Computed values

| crystal | space group | system | functional | remark | calculated bandgap [eV] | observed |
|---|---|---|---|---|---|---|
| Pb2YSbO6 | Fm-3m | in the Ba2YSbO6 lattice | evGW0@r2SCAN | - | 2.67 | - |
| PtNO2F6 | Cmmm | external pressure of 8 GPa | r2SCAN+D3(BJ) | - | 0.00 | - |
| ordered NiS0.5Se0.5 | P42/mcm | - | DFT-HSE06 | doubtful | 0.76 | - |
| SnZr3S4Se4 | P3m1 | - | vdW-DF-cx | - | 0.00 | - |
| YMnFeGe2 | I-4m2 | - | DFT-HSE06 | - | 0.00 | - |
| Cd3Zn5Se4Te4 | R3m | uniaxially strained by -1.5% along [0001] | DFT-r2SCAN | - | 0.57 | - |
| In6P3AsSb2 | P3m1 | - | DFT-HSE06 | - | 0.00 | - |
| ZrIrAl | P-62m | - | DFT-r2SCAN | - | 0.00 | - |
| Fr3CuAg2Sb2 | C2/m | - | DSH | - | 2.05 | - |
| HfZrPt12In2 | I4/mmm | +4.5% biaxial strain in the (110) plane, other dimensions held | HSE12s | - | 0.00 | - |
| AGS (AgGaS2) | P3m1 | uniaxially strained by -3% along [11-20] | DFT-PBEsol | - | 0.66 | unstrained AgGaS2 (phase not stated): band gap = 2.7 eV (direct) |
| Ga3AlN3P | R3m | - | DFT-HSE06 | - | 0.94 | - |
| MgZn4S4Se | Imm2 | - | DFT-HSE06 | - | 3.23 | - |
| C16H20S2 | P-1 | - | HSE06+D3(BJ) | - | 3.38 | - |
| La2ZrO2 | I4/mmm | - | AM05 | - | 0.00 | - |
| ordered Mg0.5Cd0.5Te | P4/mmm | - | DFT-PBEsol | - | 0.00 | - |
| Ag2HgSiSe3Te | Cm | under biaxial strain of +1.5% in the (010) plane, other dimensions fixed | HSE12s | - | 0.77 | - |
| InAl3STe5 | Cm | in the InSb3STe5 lattice | DD-r2SCANH | - | 1.62 | - |
| BaLa2Ir | R-3m | +0.5% biaxial strain in the (0001) plane | DFT-HSE06 | - | 0.00 | - |
| C8H26Al2N4 | P-1 | at 3 GPa | r2SCAN+D3(BJ) | - | 4.22 | - |
| HMnOI | Pmc21 | biaxially strained by -2% in the (010) plane | DFT-HSE06 | - | 2.25 | - |
| Cd7HgS7Se | R3m | +1% uniaxial strain along [0001] | DFT-r2SCAN | - | 0.57 | - |
| MgPb3Se3Te | Pmm2 | - | DFT-HSE06 | - | 0.62 | - |
| AgNi2VS4 | P-42m | - | DFT-HSE06 | doubtful | 1.15 | - |
| Mo4GaTe4Se4 | F-43m | - | DFT-HSE06 | - | 0.00 | - |
| caesium tellurate (Cs2TeO4) | I4/mmm | - | LMBJ | - | 2.28 | - |
| CaPbTe2 | P4/mmm | - | DFT-HSE06 | - | 1.36 | - |
| CaVCrB6 | Imm2 | biaxially strained by +1.6% in the (001) plane | HSE12s | - | 0.00 | - |
| ZrSnSSe3 | - | nanosheet, uniaxial strain εyy = +1%, y in-plane and ⊥ shortest lattice vector | DFT-HSE06 | - | 0.74 | - |
| Hf4ScGaN2 | P-6m2 | - | DFT-HSE06 | - | 0.00 | - |
| C10H10Cl2HgN6O2 | P-1 | external pressure of 4.5 GPa | HSE06+D3(BJ) | - | 3.12 | - |
| lanthanum oxide bromide (LaOBr) | P4/nmm | in the YOBr lattice | M05 | - | 6.09 | unstrained LaOBr (P4/nmm): optical gap = 5.35 eV (powder, diffuse reflectance edge) |